C3H3O3N3 (C2/c): calculated and measured properties

### Volume
| source | value | notes |
|---|---|---|
| r2SCAN+rVV10 | 9.51 Å³/atom | calculated |
| lab | 9.82 Å³/atom | diffraction |
| lab | 10.08 Å³/atom | 293 K, diffraction |